Simulation summary

## ordered Sn0.25Si0.25Ge0.5 (space group Pmm2, No. 25), -1.6% axial strain in the [100] direction
DFT (r2SCAN) results
lattice parameter a: 4.049 angstrom
cell parameter along the b axis: 4.139 angstrom
length of lattice vector c: 5.892 angstrom
volumetric mass density: 4.911 g/cc
mean nearest-neighbour distance: 2.483 angstrom
d_min(Si–first shell): 2.434 angstrom

## rutile-type RuO2, +3% biaxial strain in (110), no Poisson relaxation
DFT (r2SCAN) results
frequency of the lowest Γ-point optical mode (negative values denote imaginary frequencies): 173.7 cm⁻¹

## ordered Ga0.25Sc0.75N (space group C2/m, No. 12)
RPA@r2SCAN results
formation energy: -1.57 eV per atom

## CaCo2O6 (space group P-31m)
DFT-PBEsol results
calculated band-gap energy: 0.00 eV

## RhPdCuAl (space group F-43m, No. 216)
hybrid DFT (HSE06) results
density of states within about 0.2 eV of the Fermi energy: 0.163 states/eV per atom
⟨v_F⟩: 10.05 10⁵ m/s
modulus of rigidity (Hill average): 83.47 GPa
Young's modulus (Voigt–Reuss–Hill average): 218.2 GPa
elastic stiffness coefficient c11: 270.0 GPa
elastic stiffness coefficient c12: 147.3 GPa

## CrC (space group Fm-3m, No. 225), biaxial ε_∥ = +0.8%, (110) plane
optB88-vdW results
net magnetic moment μ: 0.73 μB/atom

## Rb2KAu3Bi2 (space group R-3m, No. 166), pressurized to 3 GPa
hybrid DFT (HSE06) results
frequency of the lowest Γ-point optical mode (negative values denote imaginary frequencies): 34.95 cm⁻¹

## V3MoW (space group Cmcm, No. 63)
DFT (r2SCAN) results
density of states within about 0.4 eV of the Fermi energy: 1.034 states/eV per atom
highest Gamma-point phonon wavenumber of the calculated cell: 298.9 cm⁻¹
ΔH_mix relative to V3W2 (I4/mmm) and V3Mo2 (I4/mmm): 2.743 meV per atom

## SbSCl (space group P3m1)
PET-MAD-S 1.6+D3(BJ) (machine-learned potential) results
remark: without LO-TO splitting
highest-frequency Γ mode without LO–TO splitting: 287 cm⁻¹

## ordered W0.8Mo0.2 (space group Fmmm, No. 69), +0.8% axial strain in the [010] direction
DFT (r2SCAN) results
density of states within about 0.2 eV of the Fermi energy: 0.440 states/eV per atom
E_strain: 1.168 meV per atom
uniaxial stress (tension positive): 3.081 GPa

## MgSc2Se (space group R-3m, No. 166)
DFT (r2SCAN) results
intrinsic resistivity at 300 K: 39.2 uOhm cm

## TiNbAl (space group P63/mmc, No. 194)
hybrid DFT (HSE06) results
elastic stiffness coefficient c33: 297.9 GPa
elastic stiffness coefficient c44: 75.42 GPa
Poisson's ratio (Voigt–Reuss–Hill average): 0.255
polycrystalline longitudinal sound velocity: 6.930 km/s
polycrystalline shear wave velocity: 3.973 km/s
Debye temperature Θ_D from the average sound velocity: 515.8 K

## Zn6In2N (space group Fm-3m, No. 225)
PET-OMat-S (machine-learned potential) results
frequency of the lowest Γ-point optical mode (negative values denote imaginary frequencies): 42.12 cm⁻¹

## FeB-type HfSi, biaxial ε_∥ = +1.5%, (100) plane
HSE12s results
volume per atom: 17.3 Å³/atom
expt.: unstrained HfSi (Pnma): volume = 16.97 Å³/atom (diffraction)

## RbK3Na2As2 (space group P3m1, No. 156), -1% axial strain in the [11-20] direction
DFT-PBEsol results
volume per atom: 32.5 Å³/atom

## La2Cu (space group I4/mcm)
DFT-PBEsol results
remark: doubtful: two programs disagree under PBEsol
product of resistivity and electron mean free path along the c direction: 12.00 10⁻¹⁶ Ω m²